Calculated properties

Compound, Space group, System, Functional, Volume [Å³/atom], experimental value
TaNbCN, R3m, -2% biaxial strain in the (10-10) plane, PET-OMat-S (machine-learned potential), 11.0, -
lithium indate (LiInO2), "R-3m, rhombohedral", -1.5% uniaxial strain along [0001], PET-OMAD-S (machine-learned potential), 10.7, -
Li3V3S5Se, "Cm, monoclinic", -, PET-OMAD-S (machine-learned potential), 14.6, -
WO3, Pm-3m, -0.75% biaxial strain in the (110) plane, SevenNet-0 (machine-learned potential), 14.3, unstrained WO3 (P21/c): volume = 13.24 Å³/atom (diffraction)
ThB12, Fm-3m, +2.4% biaxial strain in the (111) plane, DFT-PBEsol, 8.7, -
K2AgSbS4, "Fddd, orthorhombic", -, PET-MAD-S 1.6 (machine-learned potential), 28.8, K2AgSbS4 (Pnn2): volume = 27.04 Å³/atom (diffraction)
full-Heusler MnCo2Si, -, -, DFT-PBEsol, 10.7, volume = 11.09 Å³/atom (diffraction)
InGa3N4, "Cm, monoclinic", -, CHGNet 0.3.0 (machine-learned potential), 12.7, -
Li13Sn5, "P-3m1, trigonal", at 6 GPa, DFT-PBEsol, 15.2, Li13Sn5 (P-3m1) at ambient pressure: volume = 18.20 Å³/atom (diffraction)
zirconium(IV) oxide (ZrO2), "P4_2/nmc, tetragonal", -, optB88-vdW, 11.5, volume = 11.13 Å³/atom (diffraction)
SnSi4Ge5, "I-4, tetragonal", +1.6% uniaxial strain along [001], GFN1-xTB (tight binding), 24.0, -
HfTiSe4, "P2_1/m, monoclinic", P21/m order with 50% unlike pairs, SevenNet-0 (machine-learned potential), 22.1, -